Computed values

PBEsol run on tetragonal Al2 Hf1 Mn3 [P4/mmm, no. 123] (remark: doubtful: it relaxed to a cell whose proportions differ from the given one's by over 8%; without LO-TO splitting) finished: maximum zone-center phonon frequency (no LO-TO splitting) = 315 1/cm
PBEsol run on tetragonal S1 Sr3 Te2 [I4/mmm, no. 139] finished: lattice parameter a = 4.550 Å, lattice parameter c = 19.13 Å, D_calc = 4.614 g cm⁻³, mean nearest-neighbour (NN) spacing = 3.104 Å
PBEsol run on cubic Ga2 Mg1 Sr1 [Fm-3m, no. 225] (remark: without LO-TO splitting) finished: maximum zone-center phonon frequency (no LO-TO splitting) = 171 1/cm
TM run on rhombohedral C1 Sb1 Ta6 [R-3, no. 148] finished: mean atomic volume = 16.8 Å³/atom
OFR2 run on orthorhombic Ge1 Zr1 [Cmcm, no. 63], +3% biaxial strain parallel to (001), zero out-of-plane strain finished: N(E) within ~0.2 eV of EF = 0.411 states/eV per atom, mean Fermi velocity ⟨vF⟩ = 3.950 10⁵ m/s, energy difference ΔE with respect to the unstrained lattice = 26.60 meV per atom, mean in-plane stress (negative in compression) = 7.787 GPa
PBEsol run on CaAuO2 [C2/m] finished: calculated band gap = 1.24 eV
PBEsol run on monoclinic Al1 As1 P1 Sc1 [Cm, no. 8] finished: calculated band gap = 1.16 eV
HSE06 run on orthorhombic Ag3Sn, -1% biaxial strain parallel to (001) finished: mean atomic volume = 18.9 Å³/atom [observed: unstrained Ag3Sn (Pmmn): volume 18.49 Å³/atom (diffraction)]
MACE-MPA-0 (machine-learned potential) run on orthorhombic Na2 O4 Pd3 [Immm, no. 71], +1% uniaxial strain parallel to [001] (remark: without LO-TO splitting) finished: maximum zone-center phonon frequency (no LO-TO splitting) = 519 1/cm
PET-OMAD-S (machine-learned potential) run on orthorhombic Ag1 Ca2 Mg1 [Cmmm, no. 65] finished: mean atomic volume = 27.0 Å³/atom
PET-OMat-S (machine-learned potential) run on orthorhombic Co3 Ga3 Hf2 Ni3 Zr1 [Imm2, no. 44] finished: mean atomic volume = 14.0 Å³/atom
BEEF-vdW run on orthorhombic Ag1 Cu1 La4 Mg6 [Fmm2, no. 42] finished: heat of formation = -0.12 eV atom⁻¹
r²SCAN run on tetragonal Co1 Ir1 Si2 Sr1 [I-4m2, no. 119] finished: heat of formation = -0.71 eV atom⁻¹
PBEsol run on hexagonal Cu6 In1 Sn1 [P-6m2, no. 187] finished: minimum optical phonon frequency ω_min at the Γ point (imaginary modes negative) = 83.77 1/cm, basal-plane ρe-ph at 300 K = 7.188 μΩ cm, ρc (phonon-limited, 300 K) = 5.865 μΩ cm, electron-phonon coupling strength λ = 0.315, mean free path of electrons at 300 K = 13.74 nm
vdW-DF3-opt2 run on cubic Ga1 Ge1 Pt1 [F-43m, no. 216], using the CoGaGe cell parameters finished: calculated band gap = 0.00 eV
DD-r2SCANH run on rock-salt ZnO [Fm-3m], +1.5% uniaxial strain along [001] finished: calculated Eg^dir = 4.350 eV [observed: unstrained ZnO (P63mc): band gap 3.34 eV]
LDA run on cubic Sc1 W4 Zr1 [F-43m, no. 216] (remark: doubtful: it includes the strain energy of another functional's geometry) finished: heat of formation = -0.04 eV atom⁻¹
SevenNet-l3i5 (machine-learned potential) run on K2NaOI [P4/mmm] finished: bulk modulus K = 16 GPa
HSE06 run on NaBiTi2O6 [R3] finished: D_calc = 6.006 g cm⁻³, mean nearest-neighbour (NN) spacing = 1.955 Å, lattice parameter a = 5.451 Å, lattice parameter c = 13.66 Å, mean distance between the titanium site and the 6 closest atoms = 1.980 Å [observed: Na0.5Bi0.5TiO3 (alloy, rhombohedral perovskite, R3c): density 6.01 g/cm³ (ceramic, X-ray density, powder XRD Rietveld)]
LC-ωPBE run on tetragonal I1 La1 Te1 [P4/nmm, no. 129] finished: calculated Eg^dir = 5.602 eV
AM05 run on orthorhombic N2 Nb1 Ta1 [Amm2, no. 38] finished: heat of formation = -1.41 eV atom⁻¹
r²SCAN run on tetragonal Al3 Ni2 Ru1 [P4/mmm, no. 123] finished: D_calc = 6.725 g cm⁻³, mean nearest-neighbour (NN) spacing = 2.509 Å, lattice parameter a = 2.968 Å, lattice parameter c = 8.391 Å, mean distance between the ruthenium site and the 8 closest atoms = 2.532 Å
HISS+SOC run on monoclinic As1 Cd2 P1 Sb2 Si2 [C2, no. 5] finished: me* = 0.15 m_e
PBEsol run on hexagonal Co1 Se2 Ti6 [P-62m, no. 189] finished: heat of formation = -0.75 eV atom⁻¹